| Compound | Symmetry | Functional | Remark | Maximum zone-center phonon frequency (no LO-TO splitting) [cm⁻¹] | observed |
|---|---|---|---|---|---|
| SC16 GaAs | - | PBEsol | without LO-TO splitting | 248 | GaAs (F-43m): highest zone-centre phonon 269 cm⁻¹ (far-infrared ellipsometry) |
| RuV$_{2}$Ti$_{2}$ | R$\bar{3}$m | PBEsol | without LO-TO splitting | 300 | - |